DFT results

When Ga5AlP3As3 (Pmm2) is calculated with PBEsol, the calculated widest gap near the Fermi level is 1.220 eV and the calculated gap between filled and empty levels is 1.220 eV.
When ordered Sc₀.₈In₀.₂N (#166) is calculated with PBEsol, the calculated widest gap near the Fermi level is 0.375 eV and the calculated gap between filled and empty levels is 0.375 eV.
When rhombohedral GaF₃ is calculated with HSE06@PBE, the calculated widest gap near the Fermi level is 7.013 eV and the calculated gap between filled and empty levels is 7.013 eV. Experimentally, it has a band gap of 9.6 eV (rhombohedral).
We ran PBE+D3(BJ) on N substituting for O in ZrO2 (P-3m1) (16.7% N) and found that its calculated widest gap near the Fermi level is 2.446 eV and its calculated gap between filled and empty levels is 0.047 eV. When undoped ZrO2 (phase not stated) is measured, the band gap is 5.8 eV (indirect).
We ran HSE06 on CsCl-type CsI (#221) and found that its calculated widest gap near the Fermi level is 4.676 eV and its calculated gap between filled and empty levels is 4.676 eV. Measurements on CsI (Pm-3m) find a band gap of 6.2 eV.
We ran r²SCAN on a neutral interstitial He atom in Si₆Ge₅C (#8) (36-atom cell) and found that its calculated widest gap near the Fermi level is 0.439 eV and its calculated gap between filled and empty levels is 0.439 eV.
We ran GFN1-xTB (tight binding) on a neutral Se interstitial in W3MoS4Se4 (P1) (24-atom cell) and found that its calculated widest gap near the Fermi level is 0.756 eV and its calculated gap between filled and empty levels is 0.756 eV.
We ran PBE on ordered Al₁.₅Ga₀.₅O₃ (#8) and found that its calculated widest gap near the Fermi level is 4.005 eV and its calculated gap between filled and empty levels is 4.005 eV. Experimentally, Al1.5Ga0.5O3 (alloy, R-3c) has a band gap of 7.88 eV (film, XPS energy-loss onset).
We ran HSE06+D3(BJ) on ordered KCl₀.₅Br₀.₅ (#166) and found that its calculated widest gap near the Fermi level is 5.807 eV and its calculated gap between filled and empty levels is 5.807 eV.
When Cl replacing O (next to 5 Mg and 1 Zn) in Mg₅ZnO₆ (#12) (1 in 12) is calculated with r²SCAN, the calculated widest gap near the Fermi level is 3.441 eV and the calculated gap between filled and empty levels is 0.000 eV.
We ran rSCAN on PbAl2SnO6 (R3) (remark: doubtful) and found that its calculated widest gap near the Fermi level is 1.630 eV.
We ran PBE on rutile GeO₂ (#136) and found that its calculated widest gap near the Fermi level is 1.735 eV and its calculated gap between filled and empty levels is 1.735 eV. Experimentally, GeO2 (P42/mnm) has a band gap of 4.6 eV (rutile, single crystal, spectroscopic ellipsometry).
When a neutral S-on-Se antisite (site 2 of 2) in InGa3Se2S2 (P3m1) (32-atom cell) is calculated with PBE0@PBE, the calculated widest gap near the Fermi level is 2.374 eV and the calculated gap between filled and empty levels is 2.374 eV.
We ran PBE+U on Ge replacing Al in YAlO₃ (#155) (1 in 8) and found that its calculated widest gap near the Fermi level is 1.915 eV and its calculated gap between filled and empty levels is 0.245 eV.
When Ga4TeSe3 (P3m1) is calculated with PBE0@PBE, the calculated widest gap near the Fermi level is 1.915 eV and the calculated gap between filled and empty levels is 1.915 eV.
We ran rSCAN on a 2D form of As₂SSe₂ and found that its calculated widest gap near the Fermi level is 1.140 eV and its calculated gap between filled and empty levels is 1.140 eV.